Computed values

KAgBr<sub>2</sub> [P-3m1]; CHGNet 0.3.0 (machine-learned potential); volume per atom: 30.1 Å³ per atom
NaLaHf2O6 [I-42m]; DFT-r2SCAN; volume per atom: 13.2 Å³ per atom
NaNi<sub>3</sub>O<sub>2</sub>F<sub>6</sub> [P2<sub>1</sub>/c]; PBE+U; volume per atom: 11.7 Å³ per atom
ordered ZnS<sub>0.5</sub>Se<sub>0.5</sub> [Pmn2<sub>1</sub>]; DFT-r2SCAN; volume per atom: 21.1 Å³ per atom
ordered Hf<sub>0.8</sub>Zr<sub>0.2</sub>C [R-3m], biaxial ε<sub>∥</sub> = -0.75%, (0001) plane; DFT-PBEsol; volume per atom: 12.2 Å³ per atom
NaAsSTe [Pmm2]; PET-OMAD-S (machine-learned potential); volume per atom: 23.5 Å³ per atom
HfTiV2O8 [Pm], +2.4% biaxial strain in the (010) plane; PET-OMat-S (machine-learned potential); volume per atom: 18.2 Å³ per atom
Mg5Se4Te [I-4m2]; PET-OMat-S (machine-learned potential); volume per atom: 28.4 Å³ per atom
Ba<sub>2</sub>ZrTiO<sub>6</sub> [P4mm], biaxial ε<sub>∥</sub> = +3%, (110) plane; rigid-ion Morse (force field) (remark: doubtful); volume per atom: 14.4 Å³ per atom
ordered HgS<sub>0.75</sub>Se<sub>0.25</sub> [P3m1]; Stillinger-Weber (force field); volume per atom: 25.8 Å³ per atom
ScGe<sub>2</sub>SbSe<sub>5</sub> [P3m1]; DFT (LDA); volume per atom: 22.6 Å³ per atom
CrVO4-type ferric vanadate; DFT-PBE; volume per atom: 12.3 Å³ per atom; vs measured: volume 11.86 Å³/atom (diffraction)
hexagonal close-packed tantalum metal; MS2; volume per atom: 18.1 Å³ per atom; vs measured: Ta (P-421m): volume 18.44 Å³/atom (295 K, diffraction)
Sr<sub>2</sub>Fe<sub>2</sub>O<sub>5</sub> [Ima2], nonmagnetic calculation; DFT-PBE; volume per atom: 12.8 Å³ per atom; vs measured: Sr2Fe2O5 (Ima2): volume 13.57 Å³/atom (diffraction)
ordered Ge<sub>0.25</sub>Si<sub>0.75</sub> [R3m], under an applied pressure of 0.5 GPa; DFT-PBE; volume per atom: 21.2 Å³ per atom
Heusler YbAu<sub>2</sub>In, biaxial ε<sub>∥</sub> = +0.75%, (111) plane; CHGNet 0.3.0 (machine-learned potential); volume per atom: 21.5 Å³ per atom; vs measured: unstrained YbAu2In (Fm-3m): volume 20.18 Å³/atom (diffraction)
wurtzite CdS [P63mc]; PBE+D4; volume per atom: 25.2 Å³ per atom; vs measured: volume 25.12 Å³/atom (diffraction)
face-centered cubic ruthenium metal; DFT-PBEsol; volume per atom: 13.4 Å³ per atom; vs measured: Ru (P63/mmc): volume 13.57 Å³/atom (diffraction)
D022 tantalum trialuminide; DFT-PBE; volume per atom: 16.0 Å³ per atom; vs measured: volume 15.75 Å³/atom (293 K, diffraction)
CuPt-type In<sub>0.5</sub>Ga<sub>0.5</sub>P; DFT-PBEsol; volume per atom: 22.7 Å³ per atom
Hf<sub>5</sub>CN<sub>4</sub> [I4/m]; DFT-PBEsol; volume per atom: 11.5 Å³ per atom
BaAl<sub>2</sub>TiO<sub>6</sub> [P4/mmm]; DFT-PBEsol; volume per atom: 10.3 Å³ per atom
ordered WSe<sub>1.75</sub>Te<sub>0.25</sub> [Cm]; PBE+D3(BJ); volume per atom: 20.4 Å³ per atom
Sc<sub>2</sub>InN<sub>3</sub> [I4/mmm], ε_[110] = -0.75%, uniaxial; DFT-r2SCAN; volume per atom: 11.9 Å³ per atom
Zn6S5Te [Cm]; DFT-PBE; volume per atom: 21.6 Å³ per atom
ordered In<sub>0.75</sub>Al<sub>0.25</sub>As [R3m]; DFT-PBEsol; volume per atom: 26.8 Å³ per atom
wurtzite silicon carbide, biaxial ε<sub>∥</sub> = +1.5%, (10-10) plane; DFT-PBEsol; volume per atom: 10.6 Å³ per atom; vs measured: unstrained SiC (P63mc): volume 10.34 Å³/atom (diffraction)
Ti<sub>5</sub>SnN<sub>6</sub> [C2/m]; DFT-PBE; volume per atom: 10.2 Å³ per atom
L10 MnGa [P4/mmm]; DFT-PBE; volume per atom: 13.5 Å³ per atom
Nb<sub>2</sub>WCrN<sub>4</sub> [Fmm2]; PET-OMat-S (machine-learned potential); volume per atom: 10.2 Å³ per atom
AgAu2N [P4/mmm]; PBE+D3(BJ); volume per atom: 19.5 Å³ per atom
Ba<sub>2</sub>ScNbO<sub>6</sub> [P4/mmm]; DFT-r2SCAN; volume per atom: 14.1 Å³ per atom